orthorhombic Li₃RhO₄ (Cmmm)
functional: r²SCAN
remark: not the ground state
net magnetic moment μ: 0.25 Bohr magnetons per atom

cubic HfTiMoNi (F4̄3m)
functional: HSE06
computed band gap: 0.00 eV

Zn2Sn2SbP3 (C2)
functional: HSE06
computed band gap: 1.06 eV

monoclinic Co₃RhAs₄ (Pm)
functional: r²SCAN+rVV10
formation energy: -0.28 eV per atom

hexagonal VCrIr₃Ni₃ (P6̄m2)
functional: LDA
net magnetic moment μ: 0.09 Bohr magnetons per atom

orthorhombic Ca₂MgO₃ (Immm)
functional: vdW-DF-cx
cell volume per atom: 12.5 Å³/atom

tetragonal TiAlC₂ (P4/mmm), on the lattice of HfAlC2
functional: PET-OMAD-S (machine-learned potential)
remark: without LO-TO splitting
highest optical phonon frequency at Γ: 567 cm^-1

orthorhombic NbZr₂C (Cmcm), +2% biaxial strain in the (010) plane
functional: mBEEF
computed band gap: 0.00 eV

orthorhombic AlOCl (Pmmn)
functional: PBEsol+D3(BJ)
maximum phonon frequency at Γ (simulation cell): 815.4 cm^-1

tetragonal CuCd₂GaSe₄ (I4̄2m)
functional: HISS+SOC
computed band gap: 1.76 eV

3R-ScCuO₂
functional: PBEsol+U
cell volume per atom: 12.5 Å³/atom
experiment: volume = 12.75 Å³/atom (diffraction)

rhombohedral In₅P₂AsN₂ (R3m)
functional: r²SCAN
cell volume per atom: 21.9 Å³/atom